Calculated properties

Experiment gives SrTe (Fm-3m) a smallest direct gap of 3.6 eV (optical spectroscopy). HSE06@PBE predicts that NaCl-type SrTe has a calculated band gap of 2.52 eV. hybrid DFT (HSE06) gives RbOH [No. 11] a calculated band gap of 4.99 eV.